Simulation summary

| crystal | space group | system | theory | remark | cell volume per atom [Å³/atom] | experiment |
|---|---|---|---|---|---|---|
| ordered Hf0.25Zr0.5Ti0.25O2 | P-42m, No. 111 | -1% equibiaxial strain in (100) | PET-OMat-S (machine-learned potential) | - | 11 | - |
| Y2ZrN3 | P-3m1 | at 8 GPa | GGA-PBEsol | - | 13 | - |
| PdBi2 | C2/m, No. 12 | - | GGA-PBEsol | - | 24 | PdBi2 (I4/mmm): volume 24.46 Å³/atom (diffraction) |
| ordered Cd0.5Zn0.5Se0.5Te0.5 | P3m1, No. 156 | - | GGA-PBEsol | - | 28 | - |
| Ga2Fe2Ge | C2/m, No. 12 | - | HSE06 hybrid DFT | not the ground state | 16 | - |
| Sr3Sn2O7 | Cmmm | - | GGA-PBEsol | - | 14 | Sr3Sn2O7 (Cmcm): volume 14.12 Å³/atom (diffraction) |
| ordered Cd0.5Hg0.25Zn0.25S | Cm, No. 8 | - | HSE06 hybrid DFT | - | 24 | - |
| CuZn2As | Fm-3m, No. 225 | - | HISS+SOC | - | 16 | - |
| NbMo3 | Fm-3m | - | rMS-RPBEl | - | 16 | - |
| Zn3LiPd2Y6 | I4mm, No. 107 | - | r2SCAN meta-GGA | - | 22 | - |
| ordered SrAg3Al0.5Ga1.5 | P-6m2, No. 187 | - | SCAN+rVV10 | - | 20 | - |
| GaRuMg | Pmmm, No. 47 | +1.6% equibiaxial strain in (100) | SG4 | - | 18 | - |